Calculated properties

Formula & Symmetry & Case & Theory & Remark & Result & lab value \\
\hline
RhCoAs & Pnma, #62 & +1.2% uniaxial strain along [010] & MACE-MPA-0 (machine-learned potential) & - & volume 13 Å³/atom & unstrained RhCoAs (Pnma): volume = 12.99 Å³/atom (diffraction) \\
MoFeNi2 & P4/mmm, #123 & - & DFT (r2SCAN) & - & net moment 1.1 μB/atom & - \\
rosiaite-type strontium metaantimonate & - & +3% biaxial strain in the (0001) plane, other dimensions held & DFT (PBE) & - & calculated band gap 2.2 eV & unstrained SrSb2O6 (P-31m): band gap = 5.0 eV (powder, optical) \\
tetragonal spinel ZnV2O4 & - & - & DFT (LDA) & doubtful: it includes the strain energy of another functional's geometry & energy of formation -2.3 eV/atom & - \\
SnGeSb8Se14 & P2/m & - & rev-vdW-DF2 & - & volume 27 Å³/atom & - \\
Cd2BeS2Se & Imm2, #44 & - & PET-OMAD-S (machine-learned potential) & - & shear modulus (Hill average) 23.85 GPa; Young's modulus (Hill average) 63.76 GPa; Poisson's ratio (Hill average) 0.337; longitudinal speed of sound in a polycrystal 4.499 km/s; transverse speed of sound in a polycrystal 2.232 km/s; elastic Debye temperature 267.0 K & - \\
HfTa3C4 & Pm-3m, #221 & - & DFT (PBE) & - & volume 11 Å³/atom & - \\
Pb2SbNbTe6 & P-3m1 & - & DFT (PBE) & - & density of states within about 0.2 eV of the Fermi level 0.624 states/eV per atom & - \\
Cd6SSe5 & P3m1 & +1.12% shear strain between [0001] and [11-20] & PBE+D4 & - & energy relative to the unstrained cell 0.130 meV/atom; shear stress 0.129 GPa & - \\
Ga3AlAs3P & Amm2, #38 & - & PET-OMAD-S+D3(BJ) (machine-learned potential) & - & volume 21 Å³/atom & - \\
SnSiO4 & P6_3mc, #186 & on the lattice of GeSiO4 & DFT (PBE) & - & calculated smallest direct gap 4.274 eV & - \\
Sn3Sb2 & Pn-3m, #224 & - & DFT (PBE) & - & volume 38 Å³/atom & - \\
SiGe7 & P-43m, #215 & - & DFT (PBEsol) & - & lowest optical phonon at the zone centre (negative if imaginary) 65.72 cm⁻¹ & - \\
10H-SiC & P3m1 & -1% uniaxial strain along [0001] & rev-vdW-DF2 & - & calculated smallest direct gap 3.214 eV & unstrained SiC (cubic, F-43m): smallest direct gap = 6.0 eV (300 K) \\
In3GaSe4 & I-42m & +1.5% uniaxial strain along [001] & DFT (PBEsol) & - & energy relative to the unstrained cell 1.202 meV/atom; uniaxial stress, positive in tension 1.033 GPa & - \\
MgMn5O8 & C2, #5 & - & PBE+U & - & net moment 0.4 μB/atom & - \\
Al2SeS & - & sheet, -2% biaxial strain in its plane & HSE06@PBE & - & calculated band gap 2.9 eV & - \\
Mo2S3Te & P-6m2 & P3m1 order with 15% unlike pairs & PBE+D3(BJ) & - & density 6.131 g/cm³; mean distance to the nearest neighbour 2.484 Å; lattice constant a 3.227 Å; lattice constant c 24.98 Å & - \\
Cd2STe & R3m, #160 & - & hybrid DFT (HSE06) & - & calculated smallest direct gap 0.917 eV & - \\
purple gold (AuAl2) & - & -1.6% uniaxial strain along [001] & DFT (PBE) & - & density of states within about 0.2 eV of the Fermi level 0.306 states/eV per atom; mean Fermi velocity 10.77 10⁵ m/s; energy relative to the unstrained cell 0.935 meV/atom; uniaxial stress, positive in tension -1.085 GPa & - \\
MnZn & Pm-3m, #221 & - & DFT (LDA) & not the ground state & net moment 1.4 μB/atom & - \\
InBSb2 & P3m1, #156 & - & revPBE & - & volume 28 Å³/atom & - \\
Ba2TiRuO6 & Fm-3m, #225 & - & DFT (PBEsol) & doubtful: the cells may be in different spin or electronic states, so their differences needn't come from the stated change & density of states within about 0.2 eV of the Fermi level 0.635 states/eV per atom & - \\
lanthanum gallate & Imma, #74 & -2.4% biaxial strain in the (010) plane, other dimensions held & DFT (PBEsol) & - & calculated smallest direct gap 3.917 eV & unstrained LaGaO3 (Pnma): band gap = 4.4 eV \\
Bi6Se2Te7 & C2/m, #12 & - & rev-vdW-DF2 & - & volume 34 Å³/atom & - \\
GeSi3O8 & C2/m, #12 & +1% biaxial strain in the (100) plane & rigid-ion Morse (force field) & - & energy relative to the unstrained cell 3.132 meV/atom; mean in-plane stress, positive in tension 5.784 GPa & - \\
zirconium ditelluride & P-3m1, #164 & +0.75% biaxial strain in the (0001) plane & PBE+D3(BJ) & - & lattice constant a 3.905 Å; lattice constant c 6.518 Å; density 6.684 g/cm³; mean distance to the nearest neighbour 2.892 Å; shortest distance from Zr to its first shell of neighbours 2.892 Å; longest distance from Zr to its first shell of neighbours 2.892 Å & unstrained ZrTe2 (P-3m1): density = 6.38 g/cm³; unstrained ZrTe2 (octahedral, P-3m1): a = 3.95, c = 6.63 Å (metal-rich sample) \\
Ba5CoPb3O12 & Cm, #8 & - & PBE+U & - & lattice constant a 10.79 Å; lattice constant b 18.52 Å; lattice constant c 3.744 Å; β of the conventional cell 90.10 ° & - \\
InBeN & Cmce, #64 & - & PET-MAD-S 1.6 (machine-learned potential) & - & bulk modulus 68 GPa & - \\
Si2GeN4 & P2_1/m, #11 & +3.6% shear strain between [100] and [010] & DFT (PBE) & - & calculated smallest direct gap 3.607 eV & - \\
Bi2RuFeO6 & R3, #146 & -1% biaxial strain in the (11-20) plane & DFT (PBEsol) & - & volume 12 Å³/atom & - \\
strontium stannate & R-3, #148 & -3% uniaxial strain along [0001] & HSE06@PBE & - & calculated band gap 4.4 eV & unstrained SrSnO3 (perovskite, Pnma): optical gap = 4.06 eV \\